Simulation summary

Fe2Co4Ni (space group No. 12) by GGA-PBEsol -> V/N 10.7 Å^3/atom
AuAlC2N4 (space group No. 12) by PET-OMat-S (machine-learned potential) -> V/N 12.3 Å^3/atom
zinc-blende HgTe by PET-OMAD-S (machine-learned potential) -> V/N 34.7 Å^3/atom; vs measured: volume 33.70 Å³/atom (diffraction)
black orthorhombic CsPbI3 by GGA-PBE -> V/N 48.5 Å^3/atom; vs measured: volume 47.46 Å³/atom (295 K, diffraction)
WMoO6 (space group No. 35) by PET-OMAD-S (machine-learned potential) -> V/N 14.0 Å^3/atom
Na6ZnSn2 (space group C2/m) by GGA-PBE -> V/N 28.8 Å^3/atom; vs measured: volume 28.26 Å³/atom (293 K, diffraction)
In4Al4P4SbAs3 (space group No. 8) by GGA-PBEsol -> V/N 24.8 Å^3/atom
rhombohedral BaTiO3 (space group No. 160) by GGA-PBEsol -> V/N 12.7 Å^3/atom; vs measured: volume 12.84 Å³/atom (diffraction)
Hf2ZrTiO8 (space group P2/m) by MACE-MPA-0 (machine-learned potential) -> V/N 12.3 Å^3/atom
Au4Cu (space group R-3m) by SevenNet-l3i5 (machine-learned potential) -> V/N 17.1 Å^3/atom
LiWO3 (space group No. 167) by GGA-PBEsol -> V/N 10.4 Å^3/atom
Sn3CSi8 (space group C222) by PET-OMat-S (machine-learned potential) -> V/N 21.4 Å^3/atom
CdHgSSe (space group R3m) by PET-OMAD-S (machine-learned potential) -> V/N 26.7 Å^3/atom
AlIn2GaP4 (space group No. 111) by PET-OMat-S+D3(BJ) (machine-learned potential) -> V/N 22.7 Å^3/atom
Ga2ScAl3B2N8 (space group No. 8) by MACE-MPA-0 (machine-learned potential) -> V/N 9.9 Å^3/atom
Sr2ZrMnO6 (space group No. 123) by DFT-LDA -> V/N 12.3 Å^3/atom
PtPdSe4 (space group No. 14) by GGA-PBEsol -> V/N 21.8 Å^3/atom
Li4SiGeO6 (space group No. 8) by GGA-PBE -> V/N 10.6 Å^3/atom
ZrTiO4 (space group No. 11) by GGA-PBEsol -> V/N 10.7 Å^3/atom
Zr3N2 (space group R-3c) by PET-MAD-S 1.6 (machine-learned potential) -> V/N 14.5 Å^3/atom
NbVC (space group No. 156) by PET-OMat-S (machine-learned potential) -> V/N 12.6 Å^3/atom
orthorhombic InS (space group No. 58) by GGA-PBEsol -> V/N 23.1 Å^3/atom; vs measured: volume 23.29 Å³/atom (diffraction)
Ga3Al2NP4 (space group No. 160) by PET-OMat-S (machine-learned potential) -> V/N 19.0 Å^3/atom
CoNi3B2 (space group Fmm2) by PET-OMat-S (machine-learned potential) -> V/N 8.7 Å^3/atom
SnGeSi8C10 (space group No. 6) by GFN1-xTB (tight binding) -> V/N 11.6 Å^3/atom
B11 TiCu by SevenNet-l3i5 (machine-learned potential) -> V/N 14.4 Å^3/atom; vs measured: volume 14.22 Å³/atom (diffraction)
Zn3InSe3S (space group P4/mmm) by GGA-PBEsol -> V/N 19.2 Å^3/atom
In2Al3Sb5 (space group No. 44) by PET-MAD-S 1.6 (machine-learned potential) -> V/N 31.6 Å^3/atom
WNi (space group P4/mmm) by PET-OMat-S (machine-learned potential) -> V/N 13.4 Å^3/atom
ZnAl2 (space group No. 164) by GGA-PBE -> V/N 15.8 Å^3/atom
Ga2BAl3N6 (space group No. 157) by r²SCAN -> V/N 9.8 Å^3/atom
InAl2GaO6 (space group No. 146) by GGA-PBE -> V/N 10.0 Å^3/atom